First-principles data

r2SCAN predicts that RbK2In3O6 in P-3m1 has an energy of formation of -1.79 eV/atom.
r²SCAN+rVV10 predicts that CsIr2As2 in I4/mmm has an energy of formation of -0.55 eV/atom.
r²SCAN0 predicts that CaMg15SnSi7O32 in Cm has an energy of formation of -2.96 eV/atom.
r2SCAN predicts that TlY3F10 in Fm-3m has an energy of formation of -4.13 eV/atom.
r2SCAN predicts that Mn4Co3 in R-3 has an energy of formation of -0.16 eV/atom.
PBEsol gives Zr28Ti8In8Pb5SnC20Bi6Te in Cm an energy of formation of -0.71 eV/atom.
r²SCAN+U predicts that Mo2O3 in Pbca has an energy of formation of -1.92 eV/atom.
r2SCAN predicts that Bi4Ga5Rh3O18 in P2 has an energy of formation of -1.53 eV/atom.
r2SCAN gives Mn3Co2Te in Cmcm an energy of formation of -0.17 eV/atom.
r2SCAN gives TlCu6Pd25S14 in Cm an energy of formation of -0.30 eV/atom.
r2SCAN gives UAl3 in Pm-3m an energy of formation of -0.28 eV/atom. As measured, it has a formation enthalpy of -105 kJ/mol (give or take 0.024, at 293 K, by solution calorimetry).
r²SCAN+rVV10 gives VS2 in R3 an energy of formation of -1.03 eV/atom.
r²SCAN+rVV10 gives MgSc7In8Te16 in C2/m an energy of formation of -0.95 eV/atom.
r2SCAN gives K2UW2O10 in Pnma an energy of formation of -2.65 eV/atom.
r2SCAN predicts that TbNiGa4 in Cmcm has an energy of formation of -0.58 eV/atom.
r2SCAN predicts that SiSe2 in I-43m has an energy of formation of -0.49 eV/atom. In the lab, SiSe2 (phase not stated) shows a formation enthalpy of -177.6 kJ/mol (single crystal, 298.15 K, fluorine combustion calorimetry).
rev-vdW-DF2 gives InSe in R-3m an energy of formation of -0.46 eV/atom. In the lab, InSe (rhombohedral, R3m) shows a formation enthalpy of -118 kJ/mol (298 K).
r²SCAN+U predicts that MnGeO3 in Pbca has an energy of formation of -1.99 eV/atom.
r²SCAN+U gives 2H-BaCoO3 an energy of formation of -1.96 eV/atom.
r2SCAN predicts that Zr20SnSb12N3 in P-31m has an energy of formation of -0.95 eV/atom.
PBEsol gives La11AgAl6B60 in P4/mmm an energy of formation of -0.52 eV/atom.
r2SCAN predicts that Zr2TaN4 in C2/m has an energy of formation of -1.64 eV/atom.
HSE06 predicts that InAl3BN5 in P2_1 has an energy of formation of -0.99 eV/atom.
r2SCAN gives Dy2O2(O2) in P-3m1 an energy of formation of -3.15 eV/atom.
r2SCAN predicts that Hf3Be5Si in P-6m2 has an energy of formation of -0.39 eV/atom.
HSE06 predicts that InGaZrSn4O13 in C2/m has an energy of formation of -1.97 eV/atom.
r2SCAN gives Pd2Cu8AgAu13 in P4mm an energy of formation of -0.08 eV/atom.
r2SCAN gives Ti3N2 in R-3c an energy of formation of -1.62 eV/atom.
HSE06 predicts that Sr2MgH2O2 in I4/mmm has an energy of formation of -1.78 eV/atom.
r2SCAN predicts that SmUN2 in R-3m has an energy of formation of -1.64 eV/atom.
r2SCAN gives CrMn5RhIr5Pd in P4/mmm an energy of formation of -0.41 eV/atom.
r2SCAN predicts that TaMo2C3 in P63/mmc has an energy of formation of -0.28 eV/atom.